Simulation summary

| Formula | Symmetry | System | observed | Method | Remark | Result |
|---|---|---|---|---|---|---|
| RhB | P63/mmc | (10-10) surface, 5.8 Å film | - | GGA-PBE | - | work function 4.41 eV |
| rhombohedral MnSe | R-3m, #166 | Te at the Se position (Te_Se), 1 in 14 | - | MACE-MPA-0 (machine-learned potential) | - | substitution energy E_sub 0.67 eV |
| monoclinic MoReS4 | Cm, #8 | 2D slab, 2 layers | - | GGA-PBEsol | - | DOS near EF (about ±0.2 eV) 0.455 states/eV per atom |
| orthorhombic HInO2(100) slab | Pmn2_1, #31 | 6.7 Å film | - | PBE0@PBE | - | ionisation energy 8.39 eV |
| monoclinic GeSi3O8 | C2, #5 | neutral Si vacancy (V_Si) (site 1 of 2), 24-atom cell | - | PBE+D3(BJ) | - | computed largest gap near EF 2.865 eV; computed HOMO-LUMO energy gap ΔEHL 0.823 eV |
| ThSi2 | I41/amd | - | volume 20.35 Å³/atom (diffraction) | GGA-PBEsol | - | volume 20.0 Å³/atom |
| thortveitite (Sc2Si2O7) | - | (110) slab, 15.2 Å film | - | WC | - | ionisation energy 7.11 eV |
| Al2PSb | R3m | (11-20) surface, 16.6 Å film | - | LAK | - | computed Eg^dir 1.431 eV |
| Sn3S2Se4 | P3m1 | Sb substituting for Sn (site 3 of 3), 1 in 12 | - | PBE+D3(BJ) | doubtful: the moment doesn't fit the electron count, so bands are partly filled on this k-mesh | total spin moment ms of the cell 0.555 μ_B; largest local magnetic moment (spin contribution) 0.055 μ_B |
| LaO | Fm-3m | (110) surface, 9.0 Å film | - | GGA-PBEsol | - | DOS near EF (about ±0.2 eV) 0.670 states/eV per atom |
| LaPd2Sb2 | P4/nmm | (100) surface, 6.9 Å film | - | r²SCAN | doubtful: it includes the strain energy of another functional's geometry | specific surface energy 0.79 J/m^2 |
| Zr2CS MAX phase | P6_3/mmc, #194 | - | - | vdW-DF-cx | - | DOS near EF (about ±0.4 eV) 0.214 states/eV per atom |
| MgCuAl2 | Cmcm | (001) surface, 14.1 Å film | - | rev-vdW-DF2 | - | DOS near EF (about ±0.2 eV) 0.371 states/eV per atom |
| monoclinic Ni2Cu5(100) slab | C2/m, #12 | 11.9 Å film | - | AM05 | doubtful | DOS near EF (about ±0.2 eV) 0.691 states/eV per atom |
| monoclinic Ca3MnO4 | C2/m, #12 | Sc at the Ca position (Sc_Ca) (site 1 of 2), under +0.5% of biaxial strain in the (010) plane ({110} on the underlying cubic axes), 16.7% Sc | - | GGA-PBE | - | total spin moment ms of the cell 9 μ_B; largest local magnetic moment (spin contribution) 4.246 μ_B |
| hexagonal TaWS2Se2 | P-6m2, #187 | Sb at the Se position (Sb_Se), 1 in 8 | - | r2SCAN+rVV10 | doubtful | DOS near EF (about ±0.4 eV) 0.447 states/eV per atom |
| PdNiGe | P4/nmm | - | - | GGA-PBEsol | - | volume 13.3 Å³/atom |
| tetragonal SnSiO4 | I4_1/amd, #141 | - | - | GGA-PBE | doubtful: it includes the strain energy of another functional's geometry | formation energy from the elements -2.03 eV per atom |
| WNbSi4 | - | slab cut parallel to the (001) plane, about 12 Å thick | - | GGA-PBEsol | - | lattice constant a 4.568 angstrom; mean nearest-neighbor separation 2.555 angstrom; vertical height h between the lowest and highest atoms 10.34 angstrom |
| ZrTe | P-6m2 | - | - | LDA | - | bulk modulus B 110 GPa |
| monoclinic GeSiN2O | P2_1, #4 | B at the Si position (B_Si), 25% B | - | GGA-PBEsol | - | computed largest gap near EF 3.461 eV; computed HOMO-LUMO energy gap ΔEHL 0.000 eV |
| rock-salt NaF | - | - | static permittivity 5.1 (table mostly at 300 K) | GGA-PBEsol | - | static dielectric constant 5.3 |
| monoclinic ZrO2(001) slab | - | 10.6 Å film | ZrO2 (phase not stated): electron affinity 2.07 eV | HSE06@PBE | - | EA 2.55 eV |
| CaF2-type CoSi2 | - | neutral Si vacancy (V_Si), 24-atom cell, Si-rich | - | GGA-PBE | - | formation enthalpy 2.40 eV |